According to PET-OMat-S (machine-learned potential), Ca3La2 in R-3m, #166 (under 2 GPa) (remark: without LO-TO splitting) has a highest phonon wavenumber at q = 0 (without LO–TO splitting) of 167 cm⁻¹.
At the DFT-PBEsol level, CsKF2 in R-3m, #166 (in the RbKF2 lattice) shows a lowest zone-centre optic mode frequency (negative when imaginary) of 86.45 cm⁻¹, a mean high-frequency relative permittivity of 2.378, a n∞ (orientational average) of 1.542 and a birefringence (ne − no) of -0.021.
At the DFT (LDA) level, CsAuF6 in R-3, #148 shows a mean high-frequency relative permittivity of 2.545, a n∞ (orientational average) of 1.595 and a birefringence (ne − no) of 0.009.
At the rev-vdW-DF2 level, Sr2Ca2IBr7 in Cm, #8 shows a volume per atom of 35.6 Å³/atom.
At the rigid-ion Morse (force field) level, MgZn2O3 in I4/mmm, #139 (+1.6% equibiaxial strain in (001), other strain components zero) shows an energy relative to the unstrained structure of 5.831 meV atom⁻¹ and a half-trace of the in-plane stress tensor (compression negative) of 6.010 GPa.
According to r2SCAN0, antiperovskite Ca3SnO in Pm-3m (-1.5% uniaxial strain along [111]) has a computed lowest direct band-gap energy E_dir of 1.242 eV, an energy relative to the unstrained structure of 2.431 meV atom⁻¹ and an applied uniaxial stress (σ > 0 for tension) of -2.119 GPa.
According to DFT-PBEsol, Ga6P2AsSb3 in P3m1 (+3.6% uniaxial strain along [0001]) (remark: without LO-TO splitting) has a highest phonon wavenumber at q = 0 (without LO–TO splitting) of 330 cm⁻¹.
At the DFT (LDA) level, MgZrIrIn in F-43m (remark: without LO-TO splitting) shows a highest phonon wavenumber at q = 0 (without LO–TO splitting) of 297 cm⁻¹.
According to DFT-r2SCAN, Ti2VRh9 in P-3m1, #164 has a volume per atom of 13.8 Å³/atom.
At the DFT-PBEsol level, Ti2CN4 in P-3m1, #164 shows a second-order elastic constant C13 of 134.7 GPa, a second-order elastic constant C33 of 382.9 GPa, a second-order elastic constant C44 of 12.76 GPa, a Hill-averaged Poisson ratio of 0.428, a polycrystalline longitudinal sound velocity of 7.674 km/s and an aggregate shear-wave velocity VS of 2.715 km/s.
According to SCAN, Pd2Cu2Zn in I4/mmm, #139 (remark: doubtful: it includes the strain energy of another functional's geometry) has a formation energy from the elements of -0.31 eV atom⁻¹.
At the DFT-r2SCAN level, LaFe2C2 in I4/mmm, #139 (under biaxial strain of +1.5% in the (001) plane) shows an out-of-plane strain ε⊥ for the (001) orientation of -1.577 %.
At the DFT-r2SCAN level, W8NbMo in P-1, #2 (under biaxial strain of -3% in the (001) plane) shows a volume per atom of 15.5 Å³/atom.
At the HSE06+D3(BJ) level, WSSe in R3m shows a computed lowest direct band-gap energy E_dir of 2.413 eV. In the lab, WSSe (alloy, P63/mmc) shows an optical gap of 1.77 eV (1 layer, micro-photoluminescence peak).
According to DFT-r2SCAN, Na8SF6 in R-3 (on the lattice of Ag8SF6) (remark: without LO-TO splitting) has a highest phonon wavenumber at q = 0 (without LO–TO splitting) of 355 cm⁻¹.
At the DFT-PBEsol level, La2Ir3Ga in R-3m, #166 (remark: without LO-TO splitting) shows a highest phonon wavenumber at q = 0 (without LO–TO splitting) of 245 cm⁻¹.